Calculated properties

1. Cd2AsI (P-6m2): revTPSS density of states within about 0.2 eV of the Fermi level 0.212 states/eV per atom, mean Fermi velocity 4.771 10⁵ m/s
2. AlMoN2 (P-3m1): r2SCAN meta-GGA (remark: doubtful) energy of formation -0.9 eV per atom
3. MgSnN2 (P3m1), in the MgGeN2 lattice: DFT-LDA theoretical smallest direct gap 0.374 eV [measured: unstrained MgSnN2 (alloy, Fm-3m): band gap 2.3 eV]
4. Ag3VIrO5 (P1): PBE+U largest spin moment on one atom 1.900 μB
5. Mn2Co3Ni3 (P-4m2), +2% uniaxial strain along [001]: DFT (PBE) lattice constant a 3.542 Å, lattice constant c 7.124 Å, density 8.600 g/cm³, mean distance to the nearest neighbour 2.497 Å, shortest distance from Ni to its first shell of neighbours 2.504 Å, longest distance from Ni to its first shell of neighbours 2.533 Å
6. wurtzite AlAs (P63mc): DFT (PBEsol) shear modulus (Hill average) 37.84 GPa, Young's modulus (Hill average) 96.67 GPa, elastic constant C11 128.2 GPa, elastic constant C12 50.61 GPa, elastic constant C13 36.73 GPa [measured: AlAs (F-43m): shear modulus 44 GPa, Young's modulus 116 GPa]
7. ordered Mg0.25Zn0.75O (Cm), +2.4% equibiaxial strain in (100): DFT (PBEsol) energy relative to the unstrained cell 8.190 meV/atom, mean in-plane stress, positive in tension 4.478 GPa
8. wurtzite AlSb (P63mc): DFT (PBEsol) volume 29 Å³ per atom [measured: AlSb (F-43m): volume 28.86 Å³/atom (diffraction)]
9. ordered W0.75Mo0.25Se2 (Imm2), -0.75% equibiaxial strain in (010): GFN1-xTB (tight binding) volume 19 Å³ per atom
10. YAgO2 (P63/mmc): DFT (PBEsol) theoretical band gap 2.4 eV
11. ordered Ge0.25Si0.75O2 (Cmmm), -3% equibiaxial strain in (010): rigid-ion Morse (force field) lowest optical phonon at the zone centre (negative if imaginary) 53.30 cm⁻¹
12. ordered K0.5Cs0.5Cl0.5I0.5 (P4/mmm), 2 GPa: DFT (PBEsol) lattice constant a 4.923 Å, lattice constant c 6.623 Å, density 3.458 g/cm³, mean distance to the nearest neighbour 3.311 Å, shortest distance from Cl to its first shell of neighbours 3.311 Å, longest distance from Cl to its first shell of neighbours 3.481 Å
13. Al6SiGe (P-6m2), -1.5% uniaxial strain along [1-100]: PBE+D3(BJ) theoretical band gap 0.0 eV
14. ordered Sn0.5Ge0.5 (P63/mmc): DFT (PBEsol) density of states within about 0.2 eV of the Fermi level 0.523 states/eV per atom, mean Fermi velocity 10.59 10⁵ m/s, energy relative to the I-4m2 structure 44.50 meV/atom
15. AlIn4GaS6, 2D sheet, in the AlIn4GaSe6 lattice: r2SCAN+D4 (remark: doubtful) electron affinity 4.8 eV
16. ordered MoAs0.5P0.5 (P-6m2): DFT (PBEsol) resistivity times mean free path, ρλ (mean over directions) 11.21 10⁻¹⁶ Ω m², resistivity times mean free path, ρλ (in the basal plane) 12.83 10⁻¹⁶ Ω m², resistivity times mean free path, ρλ (along c) 8.951 10⁻¹⁶ Ω m², Poisson's ratio (Hill average) 0.255, longitudinal speed of sound in a polycrystal 6.880 km/s, transverse speed of sound in a polycrystal 3.947 km/s